Simulation summary

According to BEEF-vdW, rhombohedral Sc-Au-Al compound Sc2AuAl3 (#166) has an atomic volume of 18 Å³/atom. According to PBEsol, rhombohedral perovskite potassium niobium oxide has an atomic volume of 13 Å³/atom. As measured, KNbO3 (P4mm) has a volume of 12.98 Å³/atom (diffraction).